According to WC, ZrSrSbPO8 (space group Cm, monoclinic) (remark: doubtful) has a hole mass (harmonic mean over directions) of 4.141 m_e.
According to PBEsol, Mn4NbTi3 (space group Pmmm, orthorhombic) has a calculated band gap of 0.0 eV.
According to PBEsol, AlAgO2 (space group R3m, rhombohedral) has a volume of 12 Å³/atom. In the lab, AlAgO2 (P63/mmc) shows a volume of 11.09 Å³/atom (diffraction).
At the PBEsol level, Cu2Ni2Ir (space group Imm2, orthorhombic) shows a formation energy of 0.1 eV/atom.
According to HSE06, HfPb4Ba2O8 (space group I4/mmm, tetragonal) (at 9 GPa) has a volume of 17 Å³/atom.
According to LDA, BaSr2Cu4 (space group Immm) (on the lattice of BaSr2Ag4) has a calculated band gap of 0.0 eV.
According to LDA, Ni2Se3 (space group R-3m, rhombohedral) (on the lattice of Pd2Se3) has a calculated band gap of 0.0 eV.
At the PBEsol level, PtIr (space group I4_1/amd, tetragonal) shows a lattice constant a of 3.870 Å, a lattice constant c of 7.757 Å, a density of 22.15 g/cm³, a mean distance to the nearest neighbour of 2.736 Å and a shortest distance from Pt to another atom of 2.736 Å.
According to optB88-vdW, Mg3HgS4 (space group P-43m) has a formation energy of -1.3 eV/atom.
According to PBEsol, T′-CuLa2O4 has a volume of 14 Å³/atom. When CuLa2O4 (Cmce) is measured, the volume is 13.58 Å³/atom (diffraction).
At the rev-vdW-DF2 level, Cr3La2Si (space group P6_3/mmc, hexagonal) shows a density of states within about 0.4 eV of the Fermi level of 1.211 states/eV per atom.
According to r2SCAN, ordered Ga0.4Al0.6N (space group Imm2, orthorhombic) (+2.25% shear strain between [001] and [100]) has an electron effective mass of 0.27 m_e.
According to r2SCAN, SnCd2Se3S (space group Cm, monoclinic) (+3.6% uniaxial strain along [001], other dimensions held) has an electron effective mass of 0.20 m_e.
At the TASK level, InMn4Zr (space group F-43m, cubic) (spins up-up-down-down) shows a magnetic moment of 0.0 μB/atom.
At the HSE06 level, B8P6SbAs (space group Amm2, orthorhombic) (-3.6% uniaxial strain along [001], other dimensions held) shows an electron effective mass of 0.29 m_e.
At the LDA level, Al2CdMn (space group I4/mmm, tetragonal) (on the lattice of MnGaAl2) shows an orbital moment of the most magnetic element of 0.041 μB.
According to r2SCAN, ordered BaN3I0.5Br0.5 (space group Pm, monoclinic) has an electron effective mass of 0.91 m_e.
According to optB88-vdW, ordered Cs0.5Li1.5S (space group P-4m2, tetragonal) has an electron effective mass of 0.40 m_e.
According to HSE06, Zn7CuO8 (space group P4/mmm) (+2% biaxial strain in the (110) plane) (remark: doubtful) has a calculated band gap of 0.9 eV.
According to r2SCAN, ordered Cs1.5K0.5AgP (space group Pm, monoclinic) has a transverse speed of sound in a polycrystal of 1.317 km/s and an elastic Debye temperature of 136.3 K.
At the r2SCAN level, Zn4AuPt3 (space group P4/mmm, tetragonal) (+1% uniaxial strain along [100]) shows a density of states within about 0.2 eV of the Fermi level of 0.227 states/eV per atom, an energy relative to the unstrained cell of 0.592 meV/atom and a uniaxial stress, positive in tension of 1.423 GPa.
According to vdW-DF2, CuNiBa6 (space group P-31c, trigonal) has a formation energy of -0.1 eV/atom.
At the PBEsol level, TiNiSi-type CoMnGe shows a magnetic moment of 1.2 μB/atom. In the lab, it shows a saturation moment per atom of 1.29 μB (polycrystal, 2 K, magnetometry to 7 T).
According to PBEsol0, ordered Hf0.5Zr0.5S0.25Se1.75 (space group P3m1, trigonal) has a calculated smallest direct gap of 2.528 eV.